Q: What does PBEsol give for Fe₄Co (space group No. 166) (remark: doubtful)?
A: The atomic volume is 10 Å³/atom.

Q: What does SCAN give for simple cubic Bi (space group Pm-3m)?
A: The atomic volume is 34 Å³/atom.
In the lab, Bi (R-3m) shows a volume of 35.07 Å³/atom (78 K, diffraction).

Task: estimate the PET-OMAD-S+D3(BJ) (machine-learned potential) result for InGa5Al2Te8 (space group P3m1).
Answer: atomic volume 29 Å³/atom

Task: estimate the PBE+D3(BJ) result for TiMo₂ReS₈ (space group No. 44).
Answer: atomic volume 17 Å³/atom

Q: What does SCAN give for rock-salt strontium monoxide (space group No. 225)?
A: The atomic volume is 17 Å³/atom.
Experimentally, it has a volume of 17.01 Å³/atom (diffraction).

Task: estimate the PET-OMat-S (machine-learned potential) result for Ag₅PdSn₂ (space group No. 25).
Answer: atomic volume 19 Å³/atom

Q: What does MACE-MPA-0 (machine-learned potential) give for HfZrCrN₃ (space group No. 107)?
A: The atomic volume is 11 Å³/atom.

Task: estimate the PBE result for PtNi₅ (space group No. 65) (-1% uniaxial deformation along [001]).
Answer: atomic volume 12 Å³/atom

Task: estimate the PBE result for Na₂CoGaO₄ (space group No. 164) (at 20 GPa).
Answer: atomic volume 9 Å³/atom

Task: estimate the PBE+D3(BJ) result for lithium indate (LiInO₂) (space group No. 166) (-0.75% uniaxial deformation along [0001]).
Answer: atomic volume 11 Å³/atom

Task: estimate the PBE+D3(BJ) result for aluminium trichloride (AlCl₃) (space group No. 12) (at 1 GPa).
Answer: atomic volume 21 Å³/atom
Experimentally, AlCl3 (C2/m) at ambient pressure has a volume of 22.09 Å³/atom (diffraction).

Q: What does rigid-ion Morse (force field) give for MgZn₂O₃ (space group No. 22)?
A: The atomic volume is 12 Å³/atom.

Q: What does PBE give for TiSi2TaC4 (space group P3m1)?
A: The atomic volume is 12 Å³/atom.

Task: estimate the PBEsol result for Fe₂CoCu (space group No. 47).
Answer: atomic volume 11 Å³/atom

Task: estimate the r²SCAN result for Hf₈Mo₄CN₃ (space group No. 164).
Answer: atomic volume 16 Å³/atom

Task: estimate the PBE result for Co3NiSi8 (space group Cmmm) (at 4 GPa).
Answer: atomic volume 13 Å³/atom

Task: estimate the SevenNet-0 (machine-learned potential) result for ZnTe (space group F-43m) (-1% biaxial strain in the (001) plane).
Answer: atomic volume 29 Å³/atom
Experimentally, unstrained ZnTe (F-43m) has a volume of 28.22 Å³/atom (diffraction).

Task: estimate the PET-OMat-S (machine-learned potential) result for Fe2PtNi (space group Cmmm) (-3% uniaxial strain along [001]).
Answer: atomic volume 12 Å³/atom

Task: estimate the SevenNet-l3i5 (machine-learned potential) result for Ga₂PAs (space group No. 6) (Pm ordering, 56% unlike pairs).
Answer: atomic volume 22 Å³/atom

Q: What does revTPSS give for ZrAl (space group No. 123)?
A: The atomic volume is 19 Å³/atom.

Task: estimate the LDA result for GaAl2P3 (space group P3m1).
Answer: atomic volume 20 Å³/atom

Q: What does revPBE give for cubic barium metatitanate?
A: The atomic volume is 13 Å³/atom.
Experimentally, BaTiO3 (Pm-3m) has a volume of 12.86 Å³/atom (diffraction).

Q: What does rigid-ion Morse (force field) give for Zr₃SiO₈ (space group No. 215)?
A: The atomic volume is 11 Å³/atom.

Q: What does PBEsol give for zinc-blende vanadium(III) nitride (space group No. 216)?
A: The atomic volume is 11 Å³/atom.
Experiment gives VN (Fm-3m) a volume of 8.79 Å³/atom (diffraction).